Simulation summary

formula  symmetry  system  functional  remark  calculated band gap [eV]  experiment
PbCd3TeSSe2  Cm, No. 8  -  DD-r2SCANH+SOC  -  2.15  -
Sr3ZnO  Pm-3m  on the lattice of Ca3ZnO  HSE06  -  0.00  -
AlPbO3  P-31m  -  PBEsol  -  0.20  -
Cs2NaAt3  P-3m1, No. 164  -  HSE06  -  3.65  -
gamma-GaSe  R3m, No. 160  -  TPSSh  -  1.71  band gap = 2.0 eV
B2NP  Pmc21, No. 26  (001) plane strained biaxially by +1.2%  GFN1-xTB (tight binding)  -  2.46  -
Ga3PAs2  P3m1  -  HSE06  -  1.69  -
Mn4Fe2GeSi  P-4m2, No. 115  at a pressure of 16 GPa  SCAN+rVV10  doubtful  0.00  -